Computed values

| formula | symmetry | system | theory | remark | computed VBM–CBM gap [eV] | measured |
|---|---|---|---|---|---|---|
| SnPtSe4 | P-3m1 | - | GGA-PBEsol | - | 0.00 | - |
| ordered Ta1.5Nb0.5O5 | Pmm2 | +2% biaxial strain in the (100) plane | PBE0@PBE | - | 4.30 | - |
| Ag2S | Cmcm | - | GGA-PBE | - | 1.23 | Ag2S (α): band gap 0.9 eV (bulk, approximate) |
| ZnTe | P3m1 | - | r²SCAN | - | 1.80 | ZnTe (F-43m): band gap 2.26 eV (bulk) |
| CoPdSi2 | Pmc21 | - | DFT-LDA | - | 0.00 | - |
| Na2AgSbBr6 | Fm-3m | - | HSE06@PBE | - | 1.52 | - |
| CdZn4S5 | P3m1 | - | HSE06@PBE | - | 2.48 | CdZn4S5 (alloy, F-43m): band gap 3.25 eV (film, 190 nm, optical absorption) |
| ordered Sn0.5Ge0.5S | - | 2D form, +0.75% uniaxial strain in its plane, at right angles to a shortest lattice vector | rev-vdW-DF2 | - | 1.00 | - |
| Ge2Bi2Te5 | Cm | - | r²SCAN | - | 0.38 | - |
| Na3InF6 | Fm-3m | at 5 GPa | HSE06@PBE | - | 7.13 | - |
| ordered Ga0.5Al0.5Sb | Pmc21 | +5.4% shear strain between [100] and [010] | HSE06@PBE | - | 0.75 | - |
| spinel MgCr2O4 | - | - | HSE | not the ground state | 4.16 | MgCr2O4 (Fd-3m): optical gap 1.95 eV (nanostructure, diffuse reflectance) |
| ordered In0.5Al0.5N | P-6m2 | - | HSE06@PBE | - | 1.76 | In0.5Al0.5N (alloy, wurtzite, P63mc): optical gap 2.56 eV (film, sputtered on sapphire, degenerate n-type 10^20-10^21 cm-3, Burstein-Moss shifted) |
| Ru3NiCuAl3 | Amm2 | +1% biaxial strain in the (001) plane, other dimensions held | GGA-PBE | - | 0.00 | - |
| WZrSe3Te | P3m1 | - | SCAN | - | 0.00 | - |
| GeS2 | I-42d | +2% uniaxial strain along [110] | GGA-PBE | - | 2.59 | unstrained GeS2 (phase not stated): band gap 3.4 eV |
| spinel CdIn2O4 | Fd-3m | -3% biaxial strain in the (110) plane | HSE06@PBE | - | 2.32 | - |
| wurtzite InSb | - | - | r²SCAN | doubtful: so small a gap may close between the k-points | 0.05 | InSb (F-43m): band gap 0.16 eV |
| AuBiSSe | R3m | - | PBE+D3(BJ) | - | 0.00 | - |
| CdZnSe2 | R3m | - | rev-vdW-DF2 | - | 0.47 | CdZnSe2 (alloy, F-43m): band gap 2.1 eV (experimental value quoted from Adachi's 2009 compilation) |
| Hf3MoN2 | Amm2 | - | GGA-PBE | - | 0.00 | - |
| Hf3CN2 | C2/m | C2/m order with 50% unlike pairs | rSCAN | - | 0.00 | - |
| ordered In0.75Al0.25N | Pm | -2.25% uniaxial strain along [010] | GGA-PBEsol | - | 0.15 | - |
| β-Sn3N4 | - | - | mBJ | - | 1.06 | Sn3N4 (Fd-3m): band gap 1.6 eV (powder, soft X-ray absorption and emission spectroscopy) |
| cubic LaAlO3 | - | +1% biaxial strain in the (001) plane, other dimensions held | GGA-PBE | - | 3.42 | unstrained LaAlO3 (perovskite): band gap 5.6 eV (d-state bandgap) |
| ZnGeO3 ilmenite | - | - | HSE06@PBE | - | 3.88 | - |
| NiCd | P-6m2 | - | GGA-PBE | - | 0.00 | - |
| C3Si | R3m | - | HSE06@PBE | - | 2.44 | - |
| BiVSe4 | P-6m2 | - | HSE | - | 0.00 | - |
| ScInGa2O6 | P-3m1 | -1% biaxial strain in the (0001) plane | HSE | - | 3.93 | - |
| ordered Ti0.75Zr0.25O2 | Cmmm | on the lattice of Hf3ZrO8 | GGA-PBEsol | - | 1.08 | - |
| Ge2Sc2O5 | P-3m1 | - | r2SCAN+rVV10 | - | 1.13 | - |